Simulation summary

Ta6CN2 (space group P-31m)
functional: PET-OMat-S (machine-learned potential)
V/N: 13.6 Å³ per atom

LiCrRu2 (space group Fm-3m), (110) surface, 10.3 Å film
functional: MACE-MPA-0 (machine-learned potential)
surface energy: 1.81 J/m2

wolframite NiWO4, neutral Ni vacancy (V_Ni), 24-atom supercell
functional: r2SCAN+rVV10
remark: not the ground state
calculated maximum bandgap in the neighbourhood of the Fermi energy: 1.270 eV
calculated energy of the lowest unoccupied state relative to the highest occupied state: 0.000 eV
observed: undoped NiWO4 (monoclinic wolframite, P2/c): band gap = 3.0 eV (powder, 300 K, optical absorption)

hcp Re, neutral Re self-interstitial (Re_i), 36-atom supercell, referenced to the pure elements
functional: EAM (force field)
remark: doubtful: the cell's symmetry or starting geometry may have kept it from a lower structure
formation enthalpy: 14.72 eV

CoNiAl2 (space group P4/mmm)
functional: PET-OMat-S (machine-learned potential)
V/N: 11.8 Å³ per atom

Re2Ru3Pd3 (space group P-1), Au substituting for Ru (next to 5 Pd, 3 Re and 4 Ru), 1 in 12
functional: PBE
DOS within ~0.4 eV of EF: 1.075 states/eV per atom

CaPd2As2 (space group I4/mmm), neutral Pd vacancy (V_Pd), 25-atom supercell
functional: optB88-vdW
DOS within ~0.4 eV of EF: 0.457 states/eV per atom

Ga, (010) film, about 12 Å thick, with As for the outermost Ga
functional: PBE
E_vac − EF: 4.62 eV

(110)-oriented ZnTe surface (space group F-43m), film thickness 10.9 Å
functional: PBE
IP: 5.19 eV
observed: ionisation energy = 5.76 eV ((110) face)

monoclinic Cr3Te4
functional: r2SCAN
net magnetization: 1.43 Bohr magnetons per atom
observed: saturation moment per atom = 0.986 μB (monoclinic)

Zr2CS MAX phase, substitutional N on the C site (N_C), on 1 of 8 sublattice sites
functional: PBEsol
ΔE_sub: -1.56 eV

(010)-oriented LuScAlN3 surface (space group Imm2), film thickness 6.8 Å
functional: LDA
calculated energy band gap: 0.48 eV